Formula, Symmetry, Functional, Remark, Result, measured
Al4PAs2Sb, R3m, DFT-LDA, -, calculated minimum direct energy gap 0.774 eV, -
Bi2O2Se, #139, mBEEF, -, atomic volume 18.6 Å3/atom, volume = 18.49 Å³/atom (diffraction)
AlGa4Sb5, #119, GGA-PBEsol, without LO-TO splitting, top zone-centre optical mode 329 cm⁻¹, -
RbSiH2, #5, GGA-PBEsol, -, E_f -0.13 eV atom⁻¹, -